Volume, by material and method

C10H5BrO3 (P-1). Experiment gives 11.13 Å³/atom (100 K, diffraction). Calculations give 10.72 Å³/atom with r²SCAN+rVV10.

C3H6MoN2O6 (P21/m). In the lab it is 10.82 Å³/atom (173 K, diffraction). Calculations give 10.35 Å³/atom with r²SCAN+rVV10 and 10.57 Å³/atom with rVV10.

C9H9N3O2 (P-1). Experiment gives 9.28 Å³/atom (298 K, diffraction). Calculations give 8.87 Å³/atom with r²SCAN+rVV10.

K2MgFe(CN)6 (P21/c). Measurements give 15.98 Å³/atom (298 K, diffraction). Calculations give 15.6 Å³/atom with DFT-r2SCAN.

Nd3InN (Pm-3m). Experiment gives 24.70 Å³/atom (diffraction). Calculations give 25.15 Å³/atom with MACE-MPA-0 (machine-learned potential), 23.28 Å³/atom with DFT-PBEsol, 23.5 Å³/atom with LDA+U, 25.68 Å³/atom with r²SCAN+rVV10 and 26.02 Å³/atom with DFT-r2SCAN.

Cs2AgAuCl6 (I4/mmm). Measurements give 29.98 Å³/atom (diffraction). Calculations give 26.29 Å³/atom with DFT (LDA), 32.09 Å³/atom with DFT-PBE, 31.83 Å³/atom with DFT-HSE06, 28.43 Å³/atom with DFT-PBEsol and 29.53 Å³/atom with SevenNet-l3i5+D3(BJ) (machine-learned potential).

V8Ga41 (R-3). Measurements give 17.03 Å³/atom (diffraction). Calculations give 16.68 Å³/atom with DFT-r2SCAN.

PbCrO(BO3) (Pnma). Experiment gives 12.00 Å³/atom (diffraction). Calculations give 12.18 Å³/atom with DFT-r2SCAN, 12.87 Å³/atom with PBE+U, 11.94 Å³/atom with r²SCAN+rVV10, 12.28 Å³/atom with DFT-HSE06 and 12.21 Å³/atom with r²SCAN+U.

Ba2Cu2ThS5 (C2/m). Measurements give 23.49 Å³/atom (100 K, diffraction). Calculations give 24.06 Å³/atom with r²SCANh, 24.03 Å³/atom with PET-MAD-S 1.6 (machine-learned potential), 24.15 Å³/atom with DFT-HSE06, 22.9 Å³/atom with DFT-PBEsol and 24.02 Å³/atom with DFT-r2SCAN.

C10H10O3 (P-1). Measurements give 9.65 Å³/atom (298 K, diffraction) and 9.52 Å³/atom (100 K, diffraction). Calculations give 8.82 Å³/atom with r²SCAN+rVV10.

Tl2Zr3OF12 (R-3m). Experiment gives 14.28 Å³/atom (293 K, diffraction). Calculations give 14.35 Å³/atom with DFT-r2SCAN.

ζ-Fe2N-type V2C. In the lab it is 10.99 Å³/atom (diffraction) and 10.99 Å³/atom (diffraction). Calculations give 10.97 Å³/atom with SevenNet-l3i5 (machine-learned potential), 10.64 Å³/atom with r²SCAN+D3, 10.79 Å³/atom with DFT-r2SCAN, 10.92 Å³/atom with MACE-MPA-0 (machine-learned potential) and 10.9 Å³/atom with optB88-vdW.

C4H14N3O12S2Tb (P-1). Measurements give 10.92 Å³/atom (100 K, diffraction). Calculations give 10.39 Å³/atom with r²SCAN+rVV10.

K3BiS3 (P213). Experiment gives 30.13 Å³/atom (298 K, diffraction). Calculations give 29.35 Å³/atom with r²SCAN+rVV10, 29.34 Å³/atom with DFT-PBEsol and 30.44 Å³/atom with DFT-r2SCAN.

RbSbBrF3 (P-1). In the lab it is 22.29 Å³/atom (diffraction). Calculations give 24.62 Å³/atom with DFT-PBE, 23.8 Å³/atom with DFT-HSE06, 22.19 Å³/atom with DFT-PBEsol, 24.13 Å³/atom with SevenNet-l3i5 (machine-learned potential) and 22.53 Å³/atom with DFT-r2SCAN.

YbMn2Sb2 (P-3m1). Measurements give 26.35 Å³/atom (diffraction). Calculations give 23.71 Å³/atom with PET-OMat-S (machine-learned potential), 25.6 Å³/atom with DFT-r2SCAN, 23.74 Å³/atom with DFT-PBEsol, 25.09 Å³/atom with r²SCAN+rVV10 and 27.13 Å³/atom with DFT-HSE06.